First-principles data

[DFT-PBEsol] BaSF (space group C2/m), (100) surface plane, 8.8 Å film: calculated Eg^dir = 1.937 eV; vs experiment: bulk BaSF (C2/m): band gap = 2.7 eV (optical reflectance)
[DFT-PBEsol] MoGaO4F (space group P4/nmm), (100) surface plane, 6.8 Å film: calculated Eg^dir = 3.577 eV